optB86b-vdW run on AlPd2Y in No. 194, pressurized to 3 GPa finished: volume = 18.1 Å³ per atom
PET-OMAD-S (machine-learned potential) run on SrTa2O6 in P-31m finished: volume = 14.3 Å³ per atom [experiment: SrTa2O6 (Pnma): volume = 13.12 Å³/atom (diffraction)]
PBEsol run on ordered Cd0.5Zn0.5S in No. 156 finished: volume = 21.9 Å³ per atom
r²SCAN+SOC run on Sc2TiGa in P4/mmm finished: volume = 19.7 Å³ per atom
HSE03 run on HfNb3S6 in No. 148 finished: volume = 21.2 Å³ per atom
r2SCAN run on AuCNS in No. 160 finished: volume = 21.2 Å³ per atom
HSE03 run on K3ZnF6 in P-1, +1.5% biaxial strain in the (001) plane finished: volume = 17.0 Å³ per atom
PET-OMAD-S (machine-learned potential) run on GaMgO4Y in No. 74 finished: volume = 12.0 Å³ per atom
PET-OMAD-S (machine-learned potential) run on Cs2SnHgBr6 in R-3 finished: volume = 35.5 Å³ per atom
PET-OMat-S+D3(BJ) (machine-learned potential) run on MgO3Pt in No. 63 finished: volume = 10.2 Å³ per atom
optB88-vdW run on ordered CdS0.25Te0.75 in No. 156 finished: volume = 34.1 Å³ per atom
r²SCAN+SOC run on BaISe in No. 12 finished: volume = 39.8 Å³ per atom
PBEsol run on C2LaNY2 in No. 164, under biaxial strain of -2% in the (0001) plane finished: volume = 16.1 Å³ per atom
vdW-DF3-opt2 run on Hf5Ni3 in No. 123 finished: volume = 17.0 Å³ per atom
r²SCAN+rVV10 run on HTeY in No. 187, uniaxially strained by -1.2% along [0001] finished: volume = 19.3 Å³ per atom
r²SCAN-L run on CdHg3SSe3 in No. 6 finished: volume = 29.2 Å³ per atom
PBEsol run on AgCuZr in No. 129 finished: volume = 16.8 Å³ per atom
HSEsol run on CsK2O8P2Sc in No. 164 finished: volume = 14.4 Å³ per atom [experiment: volume = 14.72 Å³/atom (293 K, diffraction)]
HSE06 run on NbO4Sr2 in No. 139 finished: volume = 14.5 Å³ per atom
HSE06 run on Mg2Cd4S3Se3 in Cm finished: volume = 20.8 Å³ per atom
OFR2 run on CsNa2RbSe2 in No. 99 finished: volume = 31.2 Å³ per atom
HSE06 run on CHf2Zr2 in No. 164 finished: volume = 19.3 Å³ per atom
rVV10 run on S6SnTiZr in No. 8 finished: volume = 22.5 Å³ per atom
r2SCAN run on ordered Sn0.25Si0.75 in No. 51, uniaxially strained by -3% along [001] finished: volume = 23.0 Å³ per atom
PBEsol run on HgSiS in Pmn21 finished: volume = 20.5 Å³ per atom
LDA run on Al4As2NP in No. 111 finished: volume = 17.9 Å³ per atom
BLYP run on AlTi2 in No. 189 finished: volume = 17.4 Å³ per atom
PBEsol run on Be2CuAlS4 in I-42m finished: volume = 16.1 Å³ per atom
MACE-MPA-0 (machine-learned potential) run on chalcopyrite AgInTe2, under biaxial strain of -1.6% in the (100) plane finished: volume = 34.8 Å³ per atom [experiment: unstrained AgInTe2 (I-42d): volume = 33.02 Å³/atom (diffraction)]
vdW-DF3-opt2 run on BaLaZn2Sn2 in P-3m1 finished: volume = 28.4 Å³ per atom
PBEsol+D3 run on Bi2CsRbSr2 in No. 99 finished: volume = 46.3 Å³ per atom
vdW-DF3-opt2 run on LiNaPbSe4Zn in No. 7 finished: volume = 27.7 Å³ per atom